Calculated properties

Within DFT-PBEsol, BaScAgS2Te (Cmcm) is found to have a volume of 25.7 Å³ per atom.
Ga8As7N (P3m1) was studied in PET-OMat-S (machine-learned potential), where its volume equals 21.9 Å³ per atom.
CO2 (Pa-3) (at 2 GPa) was studied in PET-OMAD-S+D3(BJ) (machine-learned potential), where its volume equals 12.4 Å³ per atom. Measurements on CO2 (Pa-3) at ambient pressure find a volume of 14.82 Å³/atom (150 K, diffraction).
Sn3GeS2Se6 (P3m1) (+1.6% biaxial strain parallel to (0001)) was studied in r2SCAN+D3(BJ), where its volume equals 25.0 Å³ per atom.
Within DFT (LDA), Ga3AlP2As2 (Pmm2) (at 1 GPa) is found to have a volume of 20.7 Å³ per atom.
IrPt4Al5 (P4/m) was studied in DFT-PBEsol, where its volume equals 14.2 Å³ per atom.
Within SevenNet-l3i5 (machine-learned potential), VCr2 (Fd-3m) is found to have a volume of 12.4 Å³ per atom.
Within PET-MAD-S 1.6 (machine-learned potential), ZrMoSn2S8 (C2/m) is found to have a volume of 23.3 Å³ per atom.